FeCo7 [Pmm2] was studied in MACE-MPA-0 (machine-learned potential), where its lowest Γ-point phonon frequency excluding acoustic modes (imaginary reported as negative) equals 79.39 cm⁻¹.
In3GaS6 [R3] (-0.75% axial strain in the [11-20] direction) was studied in HSE06@PBE, where its calculated bandgap equals 1.02 eV.
Within PET-OMat-S (machine-learned potential), Zn2Te3O8 [C2/c] ((001) biaxial strain, ε = +1%) is found to have a volume of 15.9 Å³ per atom. When unstrained Zn2Te3O8 (C2/c) is measured, the volume is 14.82 Å³/atom (diffraction).
Within PBEsol, Pt6Si5 [P21/m] is found to have an electronic DOS in a window of about ±0.4 eV centered on the Fermi energy of 0.172 states/eV per atom.
CrB [Cmcm] (+2% uniaxial strain along [010]) was studied in WC, where its electronic DOS in a window of about ±0.2 eV centered on the Fermi energy equals 0.681 states/eV per atom and its average electron speed at the Fermi level equals 3.350 10⁵ m/s.
Within PBE, Li7BiO6 [R3] is found to have a calculated bandgap of 1.97 eV.
Zr10Al3Sb3 [P-62m] (+2.4% biaxial strain in (0001), no Poisson relaxation) was studied in AM05, where its electronic DOS in a window of about ±0.4 eV centered on the Fermi energy equals 0.666 states/eV per atom.
InCuPtSn [F-43m] was studied in PBE, where its electronic DOS in a window of about ±0.2 eV centered on the Fermi energy equals 0.489 states/eV per atom and its average electron speed at the Fermi level equals 7.549 10⁵ m/s.
Within PBE+U, Ba5Mg4Eu4 [I4/m] is found to have a total magnetic moment per atom of 2.44 μB per atom.
Within HSE03, K2As2SnS6 [P-3] (-0.75% axial strain in the [11-20] direction) is found to have a calculated bandgap of 1.91 eV. In experiments on unstrained K2As2SnS6 (P-3), the band gap is 1.89 eV (powder, diffuse reflectance).
Within rev-vdW-DF2, Nb2SSe2Te [P3m1] (8% unlike-species pairs, P3m1 ordering) is found to have a volume of 22.5 Å³ per atom.
Within HSE06@PBE, Ge5SiN8 [I-4] ((001) biaxial strain, ε = +1.5%) is found to have a calculated direct band gap of 3.278 eV.
Within PBE+U, CaGeCrO4 [Pnma] is found to have a volume of 13.9 Å³ per atom.
fluorite-type cobalt disilicide ((110) biaxial strain, ε = -0.75%) was studied in PET-MAD-S 1.6 (machine-learned potential), where its lowest Γ-point phonon frequency excluding acoustic modes (imaginary reported as negative) equals 305.1 cm⁻¹.
gray tin (tin) ((001) biaxial strain, ε = -0.75%) was studied in GFN1-xTB (tight binding), where its lowest Γ-point phonon frequency excluding acoustic modes (imaginary reported as negative) equals 213.9 cm⁻¹.
Within HSE06@PBE, InAlP2 [P-4m2] (+2.4% uniaxial strain along [001]) is found to have a calculated bandgap of 2.17 eV. In the lab, Al0.5In0.5P (alloy, F-43m) shows a smallest direct gap of 2.69 eV (film, 5 K).